HSE06+D3 predicts that CaPS<sub>3</sub> [R-3] (ε_[1-100] = +4.5%, uniaxial) has a cell volume per atom of 24.9 Å3/atom.
Measurements on PdTi (Pm-3m) at ambient pressure find a volume of 16.08 Å³/atom (diffraction). HSE predicts that PdTi [Pm-3m] (at 16 GPa) has a cell volume per atom of 14.5 Å3/atom.
r²SCAN predicts that Pd<sub>2</sub>NiSi<sub>4</sub> [C2/m] (ε_[100] = +0.8%, uniaxial) has a cell volume per atom of 14.8 Å3/atom.
rVV10 predicts that TiBrI<sub>2</sub> [Ama2] (ε_[010] = +1%, uniaxial) (remark: doubtful) has a cell volume per atom of 33.3 Å3/atom.
GGA-PBEsol predicts that Fe<sub>3</sub>Mo [Pm-3n] has a cell volume per atom of 12.1 Å3/atom.
rev-vdW-DF2 predicts that SnMgSe<sub>2</sub> [Pmmn] has a cell volume per atom of 28.3 Å3/atom.
GGA-PBEsol predicts that LiSbF6 [Fm-3m] has a cell volume per atom of 15.1 Å3/atom.
r²SCAN gives B<sub>6</sub>PBi<sub>3</sub>Sb<sub>2</sub> [P3m1] (ε_[1-100] = +0.8%, uniaxial) a cell volume per atom of 18.4 Å3/atom.